Simulation summary

Crystal & Symmetry & Case & Theory & Remark & Computed lowest direct bandgap [eV] & experimental value \\
\hline
In3AlN4 & C2/m, monoclinic & uniaxial strain ε = +2% along [001] & PW91 & - & 1.366 & - \\
layered perovskite Sr2TiO4 & - & - & PBE & - & 2.165 & - \\
TaNbN2 & Imm2, orthorhombic & (001) in-plane biaxial strain of +3%, no out-of-plane cell relaxation & PBE & - & 0.488 & - \\
Cu2ScGaO4 & P-3m1, trigonal & - & GW (G0W0 from PBE) & - & 2.825 & - \\
HfSn3O8 & Cm, monoclinic & - & PBEsol & - & 2.053 & - \\
hexagonal diamond Si & - & under biaxial strain of -2.25% in the (0001) plane & GW (G0W0 from LDA) & - & 2.020 & unstrained Si (Fd-3m): smallest direct gap 3.48 eV \\
H4NBr & P-43m, cubic & - & HSE06 & - & 5.520 & - \\
MgCdO2 & R-3m & on the lattice of MgZnO2 & LDA & - & 2.868 & - \\
HfWO5 & Pmn21, orthorhombic & under biaxial strain of -1% in the (010) plane & PBE & - & 0.881 & - \\
Ge2SSe & R-3m, rhombohedral & - & GW (G0W0 from PBE) & doubtful: the gap is so narrow that the bands may be crossed or inverted & 0.029 & Ge2SSe (alloy, Pnma): smallest direct gap 1.38 eV (polarised absorption and photoreflectance) \\
Cu2ZnSnSe4 & I-42m & -3% uniaxial strain along [001] & HSEsol & - & 0.442 & unstrained Cu2ZnSnSe4 (I-4): band gap 1.0 eV \\
W4S5Se3 & Pm & +3% biaxial strain in the (001) plane, other dimensions held & SCAN & - & 1.158 & - \\